PdGeTe [P213], neutral Ge-on-Te antisite, 24-atom cell; r2SCAN+rVV10; DOS near EF (about ±0.4 eV): 0.340 states/eV per atom
Sn4SbP2 [R-3m]; r2SCAN; DOS near EF (about ±0.4 eV): 0.334 states/eV per atom
SnGeTe2 [C2], neutral Ge vacancy (site 2 of 3), 36-atom cell, from the pure elements; r2SCAN (remark: doubtful); E_form: 0.0 eV
monoclinic Zn3Hg2CdTe6 [#6], neutral Cd antisite on the Hg site (CdHg) (site 1 of 2), 24-atom cell, from the pure elements; PBEsol; E_form: -0.5 eV
rhombohedral In5N2As2Sb [#160], (11-20) surface plane, 8.0 Å film; HSE06; electron affinity: 4.4 eV
monoclinic InSbTe2S [#8]; r2SCAN+D3(BJ)-ATM (remark: doubtful: the cell and its end members may not have kept one structure); alloy formation enthalpy from the P3m1 parent compounds InSbS3 and InSbTe3: 35.19 meV atom⁻¹
Sc5CuS8 [F-43m], neutral Sc vacancy (6-fold site), 28-atom cell, from the pure elements; SevenNet-0 (machine-learned potential); E_form: 7.1 eV
tetragonal YSrSe2F [#129], (101) surface plane, 7.8 Å film; EV93; electron affinity: 2.2 eV
Heusler AlRu2Nb, Pb substituting for Ru (PbRu), 1 in 16; BEEF-vdW; DOS near EF (about ±0.4 eV): 0.434 states/eV per atom
monoclinic Sn2Cd2PbTe5 [#8]; MS0 (remark: doubtful: it includes the strain energy of another functional's geometry); formation energy from the elements: -0.3 eV atom⁻¹
B2 NpTe; PBEsol; DOS near EF (about ±0.4 eV): 2.916 states/eV per atom; DOS spin polarization near EF: 88.95 %; maximum spin magnetic moment on a single atom: 4.103 μB
monoclinic ZrY2CaP4 [#10], Nb substituting for Zr (NbZr), 1 in 4; r2SCAN; DOS near EF (about ±0.4 eV): 0.165 states/eV per atom
tetragonal CuPtSrAs2 [#129], (100) surface plane, 6.5 Å film; r2SCAN+SOC; workfunction: 4.1 eV
Cd2ZnSeTe2 [Cmc21], (100) surface, 19.8 Å film; r2SCAN+D3(BJ)-ATM; surface energy per unit area: 0.4 J/m^2
orthorhombic Zn4HgS4Se [#44]; PET-OMat-S (machine-learned potential); bulk modulus B0: 61 GPa
cubic Fe2HfGe [#225]; r2SCAN; cell length a: 5.933 Å
tetragonal ordered PbSe0.5Te0.5 [#123]; HSEsol; calculated largest gap near EF: 0.717 eV; calculated energy separation between the highest filled and lowest empty states: 0.717 eV; vs experiment: PbSe0.5Te0.5 (alloy, Fm-3m): band gap 0.3 eV (300 K, optical gap)
zinc-blende CdS [#216]; PBEsol0; Hill-averaged shear modulus GH: 18.89 GPa; isotropic Young's modulus in the Voigt–Reuss–Hill (VRH) scheme: 51.78 GPa; C11: 80.40 GPa; C12: 59.67 GPa; C44: 28.23 GPa; ν_VRH: 0.370; vs experiment: CdS (P63mc): Young's modulus 42 GPa, Poisson's ratio 0.364 (isotropic average of measured elastic constants); CdS (hexagonal, P63mc): shear modulus 15 GPa (polycrystal, 293 K)
Cs4Pb4I7Cl5 [Pm]; r2SCAN; alloy formation enthalpy from the Pnma parent compounds CsPbI3 and CsPbCl3: 29.25 meV atom⁻¹
Cd2SnS2Se [P3m1], (11-20) surface, 7.9 Å film; r2SCAN+D3(BJ); electron affinity: 3.9 eV
tetragonal NiTiGe [#129]; r2SCAN+rVV10; DOS near EF (about ±0.4 eV): 0.530 states/eV per atom
La8CuSn2 [P-1]; SG4 (remark: doubtful: it includes the strain energy of another functional's geometry); formation energy from the elements: -0.4 eV atom⁻¹
Fe2Pt3Ni [P4/mmm]; HSE06; magnetic moment per atom: 1.5 μ_B/atom
tetragonal ordered PbS0.5Se0.5 [#123], neutral S monovacancy (VS), 32-atom cell, from the pure elements; LDA; E_form: 2.3 eV